DFT results

Within MEAM (force field), L12 MnNi3 (Pm-3m) (biaxially strained by -0.5% in the (111) plane) is found to have an E(ε) − E(0) of 0.589 meV/atom and an average of the two in-plane principal stresses (tension taken as positive) of -1.692 GPa. TiAl2 (Fm-3m) (at the lattice parameters of PtAl2) was studied in LDA, where its electronic density of states near the Fermi level (within about 0.2 eV) equals 0.560 states/eV per atom and its mean Fermi velocity ⟨vF⟩ equals 4.653 10⁵ m/s. Within r2SCAN+rVV10, HfSnS4 (P-3m1) is found to have a calculated Eg of 1.38 eV. ordered ZnS0.5Se0.5 (R3m) (uniaxial strain ε = -1.2% along [0001]) was studied in PBEsol, where its E(ε) − E(0) equals 1.093 meV/atom and its σ (uniaxial, tension positive) equals -1.309 GPa. Within PET-OMat-S+D3(BJ) (machine-learned potential), ordered Ta0.5Nb0.5P (Pc) (biaxially strained by -1% in the (001) plane) is found to have a lowest ω_opt(Γ) (< 0 if imaginary) of 134.2 cm^-1. cubic SnTe was studied in PBEsol, where its GH equals 31.22 GPa, its aggregate Young's modulus Y (VRH) equals 76.93 GPa, its C11 equals 139.3 GPa, its C12 equals 2.12 GPa, its C44 equals 17.27 GPa and its polycrystalline Poisson's ratio ν (Hill average) equals 0.232. Measurements on it find a shear modulus of 20.8 GPa (isotropic average of measured elastic constants), a Young's modulus of 51.2 GPa (ultrasonic pulse echo), a C11 of 109.3 GPa (cubic, 293 K), a C12 of 7.5 GPa (298 K), a C44 of 11.33 GPa (rock salt, 300 K) and a Poisson's ratio of 0.267 (isotropic average of measured elastic constants). GaAl2Sb3 (P3m1) was studied in PBEsol, where its volume equals 28.9 Å³/atom. Within PET-MAD-S 1.6 (machine-learned potential), HfTa2C3 (Cmmm) is found to have a volume of 11.5 Å³/atom. Within HSE06, Ag3NbO4 (C2/c) is found to have a calculated Eg of 2.28 eV. Within PBE+D3(BJ), CuI (P4/nmm) is found to have a calculated Eg of 1.54 eV. Experimentally, CuI (sphalerite, F-43m) has a band gap of 2.95 eV (298 K, direct). Ta3Sb2 (R-3m) was studied in MACE-MPA-0 (machine-learned potential), where its C11 equals 193.4 GPa, its C12 equals 136.9 GPa, its C13 equals 84.10 GPa, its C33 equals 159.0 GPa and its C44 equals 8.66 GPa. Within PET-OMat-S+D3(BJ) (machine-learned potential), ordered InP0.5As0.5 (P3m1) is found to have a C44 of 23.01 GPa, a polycrystalline Poisson's ratio ν (Hill average) of 0.296, a Vickers hardness HV from an empirical formula of 4.133 GPa, a longitudinal wave speed cL in a polycrystal of 4.279 km/s, a shear sound speed (polycrystalline) of 2.305 km/s and a Debye characteristic temperature from elastic data of 255.2 K.